{"formula": "YGG (Ga₅O₁₂Y₃)", "case": "(100)-oriented surface, terminated at a different atomic plane", "xc": "DFT-r2SCAN", "remark": "may be polar", "surface energy γ [J m-2]": 2.1}
{"formula": "Ca₆LaLiO₂₄Ti₈", "sg": "Pm", "case": "hydrogen in an interstitial position", "xc": "the study of a defect (r²SCAN, against HSE06's band edges)", "ΔH_f of the defect at E_F = E_VBM + E_g/2 in its most favorable growth limit [eV]": -0.30}
{"formula": "BiOTi₂", "sg": "I4/mmm", "xc": "DFT-r2SCAN", "ρ [g/cm³]": 6.57, "energy above the convex hull of competing phases [meV/atom]": 229, "cohesive energy of the solid [eV per atom]": 4.92, "D(E_F) [per eV per atom]": 0.57}
{"formula": "CdZn4Te4S", "sg": "Imm2", "xc": "r²SCAN+rVV10", "shear modulus G [GPa]": 24, "elastic modulus (E) [GPa]": 62}
{"formula": "Ba₄O₁₉Rh₆", "sg": "I23", "case": "(100)-oriented surface", "xc": "DFT-r2SCAN", "workfunction [eV]": 5.2}
{"formula": "Ba2La2Bi3", "sg": "I213", "xc": "r²SCAN+rVV10", "average volume per atom [Å³/atom]": 38}
{"formula": "N₄₃Zr₃₂", "sg": "C2/m", "xc": "DFT-r2SCAN", "ρ [g/cm³]": 5.72, "energy above the convex hull of competing phases [meV/atom]": 37, "cohesive energy of the solid [eV per atom]": 6.94, "D(E_F) [per eV per atom]": 0.11}
{"formula": "In8Ga3AlAs12", "sg": "I-4", "xc": "DFT-HSE06", "calculated E_g^dir [eV]": 0.73, "bandgap calculated with spin–orbit coupling (SOC) [eV]": 0.61}
{"formula": "AlNiPd₄Pt₈", "sg": "P4/mbm", "xc": "DFT-r2SCAN", "remark": "the magnetic order is undecided", "maximum local magnetic moment [μB]": 1.23, "J_s [T]": 0.22, "abs(P(E_F)) [%]": 25}
{"formula": "CuPSe₂", "sg": "P2₁/c", "xc": "r²SCAN+rVV10", "E_exf per unit area [meV/Å²]": 17.9}
{"formula": "K₅(CN₂)₂(NH₂)", "sg": "Pccn", "xc": "r²SCAN+rVV10", "E_f [eV per atom]": -0.6}
{"formula": "BiInS", "sg": "C2/m", "xc": "optB86b-vdW", "calculated band gap E_g [eV]": 0.3}
{"formula": "PaTe₃", "sg": "P2₁/m", "xc": "optB86b-vdW", "ρ [g/cm³]": 8.04, "D(E_F) [per eV per atom]": 0.86}
{"formula": "WMo", "sg": "Cmmm", "case": "dilute Sc solute", "xc": "DFT-r2SCAN", "solution energy of Sc [eV]": 0.14, "enthalpy of solution of Sc at saturation [eV]": 0.14, "ΔV per Sc atom [Å³]": 2.7, "Sc–vacancy binding energy [eV]": 0.18}
{"formula": "Li₃N", "sg": "Pm-3m", "xc": "DFT-HSE06", "average volume per atom [Å³/atom]": 14, "lab value": "Li3N (P6/mmm): volume 11.36 Å³/atom (diffraction)"}
{"formula": "NdNb3O9", "sg": "Pna21", "xc": "DFT-r2SCAN", "K_0 [GPa]": 177}